Simulation summary

compound & space group & case & theory & result & observed \\
\hline
O3-NaScO$_{2}$ & - & - & G0W0@r²SCAN & calculated difference between the direct and fundamental G0W0 band gaps without excitonic effects 0.70 eV & - \\
LaNiSi$_{2}$ & Cmcm, No. 63 & - & r²SCAN & volumetric mass density 5.86 g/cm^3; decomposition energy ΔE$_{d}$ (compound minus competing phases) -25 meV atom⁻¹; E$_{coh}$ 5.31 eV atom⁻¹; density of states at the Fermi level 0.41 per eV per atom & - \\
MgHf & P-6m2 & - & r²SCAN+rVV10 & compression modulus 69 GPa & - \\
CaMgPI & P-3m1, No. 164 & - & HSE & calculated E$_{g}$ 2.69 eV & - \\
elpasolite Cs$_{2}$NaScBr$_{6}$ & - & - & r²SCAN+rVV10 & volumetric mass density 4.08 g/cm^3; decomposition energy ΔE$_{d}$ (compound minus competing phases) -12 meV atom⁻¹; E$_{coh}$ 3.61 eV atom⁻¹ & - \\
Ba$_{8}$O(O$_{2}$)$_{7}$ & C2/m, No. 12 & - & r²SCAN & rigidity modulus 39 GPa; elastic modulus 100 GPa & - \\
Al$_{2}$Te$_{2}$Se & Cmc2$_{1}$, No. 36 & start: r²SCAN & GW (G0W0@r²SCAN) & calculated E$_{g}$ 3.00 eV & - \\
GeO$_{2}$ & Ia-3d, No. 230 & - & r²SCAN & volume per atom 15.8 Å³/atom & GeO2 (P42/mnm): volume = 9.22 Å³/atom (diffraction) \\
Pd3Zn10 & I-42m & - & r²SCAN & volumetric mass density 8.74 g/cm^3; decomposition energy ΔE$_{d}$ (compound minus competing phases) 27 meV atom⁻¹; E$_{coh}$ 2.41 eV atom⁻¹; density of states at the Fermi level 0.25 per eV per atom & - \\
In$_{12}$Sn$_{5}$Te$_{12}$ & I-43m, No. 217 & - & a learned potential, on slabs that it relaxed and DFT didn't & Wulff-averaged surface energy from slabs optimized by a machine learning interatomic potential without DFT relaxation 0.56 J/m2; Wulff area fraction of the main facet family from slabs relaxed with a machine-learning potential but not with DFT 58 %; Wulff shape flatness (MLIP-relaxed slabs, no DFT relaxation) 1; Wulff shape elongation (MLIP-relaxed slabs, no DFT relaxation) 1; sphericity Ψ of the Wulff construction from slabs optimized with a machine-learned interatomic potential and not with DFT 0.98 & - \\
GaAl$_{5}$P$_{6}$ (2-1-13) surface & P31m, No. 157 & - & r²SCAN+rVV10 & surface energy σ 1.37 J/m2 & - \\
alpha-GeSe & Pnma, No. 62 & - & r²SCAN & E$_{form}$ -0.20 eV atom⁻¹ & formation enthalpy = -50.3 kJ/mol (298.15 K) \\